Calculated properties

Crystal	Space group	Case	measured	Method	Remark	Magnetization M [μB per atom]
TiMnPb	P63/mmc	-	-	PBEsol	doubtful	0.73
CuV2O6	P-1	-0.5% uniaxial strain along [001]	-	r2SCAN	-	0.11
Sr2AuCoSi2	P-4m2	-	-	PBEsol+SOC	not the ground state	0.19
Sc4Dy	I4/mmm, no. 139	-	-	HSE06	-	1.94
GaMn2Ti	Fm-3m, no. 225	(001)-plane biaxial strain: +2.4%	-	PBEsol	doubtful	0.73
Co2LaSrN2	P-4m2, no. 115	constrained to the SrLaRh2N2 lattice	-	LDA	-	0.05
Hf2FeRh	P4/mmm	-	-	WC	-	0.18
L21 SnFeCo2	-	-	SnFeCo2 (Fm-3m): saturation moment per atom = 1.295 μB (film, 5 K, magnetometry)	SCAN	-	1.50